## ordered Mg0.5Zn0.5O (P3m1, trigonal), +4.5% uniaxial strain along [0001]
M06-2X results
calculated bandgap: 6.65 eV
measured: Mg0.5Zn0.5O (alloy): band gap 4.5 eV (film)

## Al1 In2 N4 Sc1 (R-3m, rhombohedral), +1.2% biaxial strain in the (0001) plane
HSE06 results
calculated bandgap: 2.91 eV

## TaWSe3Te (P3m1), +1.5% shear strain between [0001] and [1-100]
r2SCAN+rVV10 results
calculated bandgap: 0.00 eV

## Cu1 In1 Te2 (I-42d, tetragonal), -3% uniaxial strain along [100]
HSE06 results
calculated bandgap: 0.96 eV
measured: unstrained Cu1 In1 Te2 (I-42d): band gap 0.95 eV

## Ag2 Fr1 Rb1 Se1 Te1 (C2/m, monoclinic)
HSE06 results
calculated bandgap: 1.09 eV

## In2 Pd1 (I4/mcm, tetragonal), +1.6% biaxial strain in the (100) plane
LDA results
calculated bandgap: 0.00 eV

## CrPt2Pd (P4/mmm)
r²SCAN results
calculated bandgap: 0.00 eV

## Cu2 K1 Na1 Te2 (P-3m1, trigonal)
PBEsol+D3 results
calculated bandgap: 0.75 eV

## P1 Pt5 Si1 (P4/mmm, tetragonal)
r²SCAN results
calculated bandgap: 0.00 eV

## F1 N1 Th1 (R-3m, rhombohedral), +0.75% biaxial strain in the (0001) plane
DD-RSH-CAM results
calculated bandgap: 4.25 eV
measured: unstrained F1 N1 Th1 (R-3m): band gap 3.0 eV (approximate experimental value)

## Ge1 I1 K1 O6 (P312, trigonal), +2.4% uniaxial strain along [1-100], other dimensions held
PBEsol0 results
calculated bandgap: 5.43 eV

## Al1 B2 Ga1 N4 (R3m, rhombohedral)
mBJ results
calculated bandgap: 4.06 eV

## beta-InSe (P63/mmc, hexagonal)
RS-DDH results
calculated bandgap: 1.27 eV
measured: band gap 1.34 eV (as the energy of the lowest free exciton, at 17 K, by optical absorption, on a single crystal)

## Rb2AuCuSe2 (C2/m)
rev-vdW-DF2 results
calculated bandgap: 1.28 eV

## RbSnAs (R3m)
HSE06 results
calculated bandgap: 0.86 eV

## Ag2 Ba1 P2 Sr1 (P-3m1, trigonal)
r²SCAN results
calculated bandgap: 0.40 eV